When VMoSiC3 in P3m1 is calculated with PET-OMat-S (machine-learned potential), the lowest zone-center optical phonon frequency (negative if imaginary) is 51.10 cm-1.
When Sr2Ni4Si3 in I-4m2 is calculated with PBEsol+SOC, the maximum site-projected spin moment is 0.264 μB and the highest atom-resolved orbital moment m_L in absolute value is 0.024 μB.
When CoGeO2 in Cm is calculated with r2SCAN+rVV10 (remark: not the ground state), the magnetization M is 0.00 μ_B/atom.
We ran r2SCAN on NiAs-type BeTe and found that its formation energy from the elements is 0.10 eV per atom.
We ran PBEsol on Cs4Ag2PAs in Amm2 and found that its hole effective mass (harmonic mean over directions) is 0.926 m0.
We ran rMS-RPBEl on YAu4Ga intermetallic in Cmmm and found that its DOS within ~0.2 eV of E_F is 0.448 states/eV per atom.
We ran HSE06 on Zn4Si3GeO12 in P-1 (at 7.5 GPa) and found that its maximum first-shell bond length around oxygen is 2.143 Å and its relative change in volume ΔV/V_0 is -2.642 %.
We ran PBEsol on La4Ti3O12 in R-3 (-3% biaxial strain in the (11-20) plane, other dimensions held) and found that its calculated E_g^dir is 2.786 eV. In the lab, La4Ti3O12 (R-3) shows an optical gap of 3.9 eV (at an unstated temperature, from a diffuse-reflectance Tauc plot, on a powder).
When InSbSSe2 in P3m1 (+1% uniaxial strain along [11-20]) is calculated with LDA, the E_strain is 0.440 meV/atom, the longitudinal stress in uniaxial tension (+) or compression (−) is 0.699 GPa, the hole effective mass (harmonic mean over directions) is 0.470 m0 and the median ħω of optical transitions is 2.874 eV.
When tantalum vanadium germanide (TaV2Ge2) in P4/mbm (-1% uniaxial strain along [100]) is calculated with LDA, the atomic volume is 14.2 Å3/atom.
We ran r2SCAN+D3(BJ) on Cu2MoCl6 in R-3 (+1.5% biaxial strain in the (0001) plane, other dimensions held) and found that its magnetization M is 0.22 μ_B/atom.
When Zn3Hg2STe4 in R3m is calculated with r2SCAN, the lowest zone-center optical phonon frequency (negative if imaginary) is 16.37 cm-1.
When silver gold sulfide (AgAuS) in Ima2 (P1 order with 50% unlike pairs) is calculated with r2SCAN+D3(BJ), the atomic volume is 22.2 Å3/atom.
We ran r2SCAN on tetragonal SrSnO3 in I4/mcm (at 6 GPa) and found that its median ħω of optical transitions is 9.947 eV.
We ran HSE06 on cadmium palladium platinum germanide (CdPdPtGe2) in I-4m2 and found that its calculated band gap is 0.00 eV.
We ran r2SCAN on In3GaPAs3 in Cm (-1% biaxial strain in the (001) plane) and found that its atomic volume is 26.0 Å3/atom.